Simulation summary

formula	symmetry	experimental value	theory	average volume per atom [A^3/atom]
CaPt8Be4	I4/mmm	-	PBE	14.2
Li2BaPd	P4/nmm	-	PBE	27.5
YMgCo2Ni2	Imm2	-	r2SCAN	14.3
BiBO3	R-3c	BiBO3 (P21/c): volume = 13.07 Å³/atom (diffraction)	r²SCAN+rVV10	12.9
CoCl2	I-42d	CoCl2 (R-3m): volume = 21.09 Å³/atom (diffraction)	r²SCAN+rVV10	23.6
Li3BeF5	Pmn21	-	r2SCAN	9.3
NaInF4	P21/c	-	HSE06	14.8
FeTiO3	P1	FeTiO3 (R-3): volume = 10.53 Å³/atom (diffraction)	r²SCAN+U	10.6
PbHf2O6	P42/mnm	-	r2SCAN	13.1
Bi2InTe3Cl3	R-3	-	r²SCAN+rVV10	31.8
CsNa2Au3S3	Pmma	-	r²SCAN+rVV10	26.0
BaFe2S3	Cmcm	volume = 21.70 Å³/atom (diffraction)	r2SCAN	22.6
Fe2MnSi	Fm-3m	volume = 10.92 Å³/atom (diffraction)	r2SCAN	10.8
LaFe2Si3	Cmcm	-	r2SCAN	15.3
BiPaO4	I41/amd	-	r²SCAN+rVV10	13.6
RbBiS2	R-3m	-	PBE	29.5